DFT results

We ran DFT-LDA on a (11-20)-oriented surface of ordered Hg0.4Zn0.6Se0.4Te0.6 [R3m] (6.5 Å film) and found that its theoretical bandgap energy is 1.12 eV.

We ran r²SCAN on a (100)-oriented surface of Zr8Au [I4/mmm] (9.6 Å film) and found that its theoretical bandgap energy is 0.00 eV.

When a (11-20)-oriented surface of GaAl5 [P-6m2] (4.3 Å film) is calculated with HSE, the theoretical bandgap energy is 0.00 eV.

We ran HSE on the (11-20) surface of KPbP [P63mc] (8.3 Å film) and found that its theoretical bandgap energy is 0.93 eV.

Experiment gives bulk PbCl2 (orthorhombic, Pnma) a band gap of 4.88 eV (298 K). We ran GW (G0W0@r2SCAN) on the (001) surface of cotunnite PbCl2 [Pnma] (5.0 Å film) and found that its theoretical bandgap energy is 4.91 eV.

As measured, bulk SiO2 (phase not stated) has a band gap of 9.1 eV (298 K). We ran SCAN on a (001)-oriented surface of α-cristobalite SiO2 (7.0 Å film) and found that its theoretical bandgap energy is 4.16 eV.

When the (110) surface of Ni2Ge3O8 [C2/m] (4.9 Å film) is calculated with HSE03, the theoretical bandgap energy is 3.29 eV.

When the (100) surface of K2HgGeSe4 [I-42m] (11.9 Å film) is calculated with HISS, the theoretical bandgap energy is 2.92 eV.

We ran HSE on Ti3Ir2NiGa3 [P-62m] and found that its theoretical bandgap energy is 0.00 eV.

When a (10-10)-oriented surface of Zr2Co3Al [P6_3/mmc] (8.7 Å film) is calculated with r2SCAN+rVV10, the theoretical bandgap energy is 0.00 eV.

We ran HSE12s+SOC on BaCuGe3 [I4mm] and found that its theoretical bandgap energy is 0.00 eV.

We ran HSE on CeRuAsO [P4/nmm] and found that its theoretical bandgap energy is 0.00 eV.

Measurements on Cu2ZnI4 (I-42m) find a band gap of 3.1 eV (film, optical absorption). We ran sX-LDA on Cu2ZnI4 [I-42m] and found that its theoretical bandgap energy is 3.15 eV.

Experimentally, Hf2SSe3 (alloy, P-3m1) has a band gap of 1.35 eV (300 K, optical absorption edge). When Hf2SSe3 [Pmn21] is calculated with HSE06+D3, the theoretical bandgap energy is 1.28 eV.

We ran r²SCAN on the (100) surface of La2ScGe2 [P4/mbm] (11.2 Å film) and found that its theoretical bandgap energy is 0.00 eV.

We ran LAK on GaNbO4 [P2/c] and found that its theoretical bandgap energy is 3.71 eV.